K2P2O5F2 (C2/c): calculated and measured properties

Volume
- lab: 15.64 Å³/atom (diffraction)
- calculated, DFT-r2SCAN: 15.62 Å³/atom
- calculated, r²SCAN+rVV10: 14.93 Å³/atom